Calculated properties

Pt2Pd2Co5 (space group C2/m) by EAM (force field) → shear modulus (Hill average) 61.24 GPa, Young's modulus (Hill average) 167.7 GPa, Poisson's ratio (Hill average) 0.369, longitudinal speed of sound in a polycrystal 4.765 km/s, transverse speed of sound in a polycrystal 2.173 km/s, elastic Debye temperature 312.0 K
post-perovskite MgGeO3 (space group Cmcm), -1% equibiaxial strain in (001) by rigid-ion Morse (force field) → volume 9.3 Å³/atom [expt.: unstrained MgGeO3 (C2/c): volume 10.88 Å³/atom (293 K, diffraction)]
Rb4KNaBi2 (space group P-6m2) by GGA-PBEsol → formation energy -0.37 eV/atom
Ti2Nb2WRu3 (space group P4mm) by r²SCAN → bulk modulus 231 GPa
TiV5C4 (space group P4/m) by r²SCAN → theoretical band gap 0.00 eV
WBi2 (space group I4/mcm) by r²SCAN → density 13.91 g/cm³, mean distance to the nearest neighbour 2.965 Å, lattice constant a 7.136 Å, lattice constant c 5.644 Å, mean distance from the Bi site to its 5 nearest neighbours 3.067 Å
FeGe2 (space group P4/mmm), spins ferromagnetic by GGA-PBEsol → formation energy -0.13 eV/atom
Ca2SiTe4 (space group P21/m) by MACE-MPA-0+D3(BJ) (machine-learned potential) (remark: without LO-TO splitting) → highest zone-center phonon 355 cm-1
tetragonal scheelite BiVO4 (space group I41/a) by r²SCAN → volume 12.7 Å³/atom [expt.: BiVO4 (Pbcn): volume 13.51 Å³/atom (diffraction)]
MnFe6Pd (space group Pmm2) by r²SCAN → theoretical band gap 0.00 eV
ZrTi3Si3Ge (space group Pm), [100]–[010] shear strain: +1.8% by r²SCAN → mean distance to the nearest neighbour 2.515 Å, shortest distance from Si to its first shell of neighbours 2.382 Å, longest distance from Si to its first shell of neighbours 2.919 Å
CoOF (space group P41212), spins 90° spiral by HSE → magnetic moment 0.00 μB/atom
P2Se5 (space group C2/m) by PET-OMat-S (machine-learned potential) (remark: doubtful: it includes the strain energy of another functional's geometry) → formation energy 0.03 eV/atom
Al5N3As2 (space group C2) by GGA-PBEsol → shear modulus (Hill average) 66.29 GPa, Young's modulus (Hill average) 169.7 GPa, Poisson's ratio (Hill average) 0.280, Vickers hardness (empirical estimate) 10.01 GPa, longitudinal speed of sound in a polycrystal 7.558 km/s
K4Li2AlGaP4 (space group I222), +0.75% equibiaxial strain in (001) by GGA-PBEsol → energy relative to the unstrained cell 0.450 meV/atom, mean in-plane stress, positive in tension 0.470 GPa
Ag4Ga4S6TeSe (space group P1) by GGA-PBEsol → volume 22.3 Å³/atom
Hf5TaVC3 (space group P3m1), at 1.5 GPa by r²SCAN → volume 15.9 Å³/atom
TiVCSi (space group P-3m1), -0.8% uniaxial strain along [0001] by LDA → density of states within about 0.2 eV of the Fermi level 0.445 states/eV per atom
MnCo4Fe4 (space group I4/mmm) by MEAM (force field) → shear modulus (Hill average) 56.71 GPa, Young's modulus (Hill average) 154.2 GPa, elastic constant C11 289.1 GPa, elastic constant C12 93.60 GPa, elastic constant C13 160.3 GPa, elastic constant C33 248.2 GPa
BaSn2O5 (space group C2/m) by r²SCAN → mean distance from the Sn site to its first shell of neighbours 2.098 Å
SnTe (space group P63/mmc) by MS-B86bl → density of states within about 0.2 eV of the Fermi level 0.178 states/eV per atom, mean Fermi velocity 6.443 10⁵ m/s, energy relative to the I4/mmm structure -8.37 meV/atom
V5RhGa2 (space group P-4m2) by r²SCAN → lattice constant a 4.719 Å, lattice constant c 4.808 Å, density 7.707 g/cm³, mean distance to the nearest neighbour 2.420 Å
V5Ru3 (space group P4/mmm), +0.75% equibiaxial strain in (001) by HSE → volume 13.2 Å³/atom
c-Zr3N4 (space group I-43d) by GGA-PBEsol → formation energy -1.73 eV/atom
alpha-cristobalite GeO2 by GGA-PBEsol → hole mass (harmonic mean over directions) 2.705 m_e
Cs2MgClI3 (space group Immm) by BEEF-vdW (remark: doubtful) → hole mass (harmonic mean over directions) 4.519 m_e
Sr3CuIrO6 (space group C2/c) by r²SCAN (remark: doubtful: it includes the strain energy of another functional's geometry) → formation energy -2.11 eV/atom
LiPt4PdSb (space group P4/mmm) by r²SCAN → formation energy -0.38 eV/atom
Sr2SnO2S2 (space group C2/m) by r²SCAN → bulk modulus 66 GPa
RuCo3GeSi3 (space group R3) by PET-OMat-S (machine-learned potential) → bulk modulus 197 GPa
LiVRuSi (space group F-43m) by r²SCAN → hole mass (harmonic mean over directions) 0.707 m_e, shear modulus (Hill average) 99.70 GPa, Young's modulus (Hill average) 254.5 GPa, elastic constant C11 270.6 GPa, elastic constant C12 149.3 GPa
VSTe (space group P2/m) by LDA (remark: doubtful) → formation energy -0.74 eV/atom